Calculated properties

Experimentally, unstrained EuTiO3 (Pm-3m) has a volume of 11.91 Å³/atom (diffraction). At the GGA-PBEsol level, EuTiO3 (space group Pm-3m) (+1% biaxial strain in the (001) plane) shows an atomic volume of 12 Å^3/atom.
In experiments on NaInBr4 (P212121), the volume is 32.80 Å³/atom (diffraction). According to PET-MAD-S 1.6 (machine-learned potential), NaInBr₄ (space group R3̄m, #166) has an atomic volume of 29 Å^3/atom.
In experiments on Ti2S (Pnnm), the volume is 14.72 Å³/atom (diffraction). At the GGA-PBEsol level, Ti₂S (space group P3̄m1, #164) shows an atomic volume of 16 Å^3/atom.
According to r²SCAN, NiZnSe₂ (space group R3̄m, #166) ((0001) plane strained biaxially by -0.8%) has an atomic volume of 17 Å^3/atom.
According to PET-OMat-S (machine-learned potential), RbYMo₂O₆ (space group P4/mmm, #123) has an atomic volume of 13 Å^3/atom.
Experimentally, unstrained MoN (P63mc) has a volume of 10.01 Å³/atom (diffraction). At the rSCAN level, WC-type MoN (space group P-6m2) (+1.6% biaxial strain in the (0001) plane) shows an atomic volume of 10 Å^3/atom.
At the PET-OMat-S (machine-learned potential) level, ordered In₀.₅Al₀.₅N (space group P4/mmm, #123) shows an atomic volume of 11 Å^3/atom.
At the SevenNet-0 (machine-learned potential) level, Sn₃SiGe₅C₉ (space group P31m, #157) ((0001) plane strained biaxially by +2%) shows an atomic volume of 14 Å^3/atom.
According to SevenNet-0 (machine-learned potential), V₃P₂Se₃ (space group P6̄2m, #189) has an atomic volume of 18 Å^3/atom.
Experiment gives CdTe (F-43m) a volume of 34.01 Å³/atom (diffraction). At the GGA-PBEsol level, B1 cadmium(II) telluride shows an atomic volume of 27 Å^3/atom.
At the PET-OMAD-S (machine-learned potential) level, Ti₂PbC MAX phase ((0001) plane strained biaxially by +1.5%) shows an atomic volume of 16 Å^3/atom.
At the r²SCAN level, GeSiCSn (space group Cm, #8) shows an atomic volume of 18 Å^3/atom.
According to MACE-MPA-0 (machine-learned potential), Sr₂ZrRuO₆ (space group I4/m, #87) ((001) plane strained biaxially by +3%) has an atomic volume of 14 Å^3/atom.
At the WC level, Cd₃MgCu₂O₆ (space group P31m, #157) shows an atomic volume of 14 Å^3/atom.
At the GGA-PBE level, In₂GaAl₃Sb₆ (space group Cm, #8) shows an atomic volume of 32 Å^3/atom.
At the rigid-ion Morse (force field) level, ordered Ge₀.₅Si₀.₅O₂ (space group P6₃, #173) (P = 12 GPa) shows an atomic volume of 15 Å^3/atom.
At the GGA-PBEsol level, TiNb₂MoN₄ (space group P3m1, #156) shows an atomic volume of 10 Å^3/atom.
According to SevenNet-l3i5 (machine-learned potential), Cu₆ZnBi (space group Pmm2, #25) ((010) plane strained biaxially by +1%) has an atomic volume of 15 Å^3/atom.
At the LDA level, In₃As₂P (space group P3m1, #156) shows an atomic volume of 26 Å^3/atom.
At the MACE-MPA-0+D3(BJ) (machine-learned potential) level, ordered Ga₀.₅Al₀.₅N (space group Pmn2₁, #31) shows an atomic volume of 11 Å^3/atom.
According to revTPSS, rhombohedral double perovskite Ba₂BiTaO₆ ((0001) plane strained biaxially by +2%) has an atomic volume of 16 Å^3/atom.
Experiment gives unstrained SiO2 (P6222) a volume of 13.23 Å³/atom (diffraction). According to BKS (force field), SiO2 (space group P6222) (-1% biaxial strain in the (10-10) plane) has an atomic volume of 14 Å^3/atom.
According to GGA-PBEsol, HgLiTe (space group Pnma, #62) has an atomic volume of 23 Å^3/atom.
At the MACE-MPA-0 (machine-learned potential) level, NbW2Mo3C6 (space group P3m1) shows an atomic volume of 10 Å^3/atom.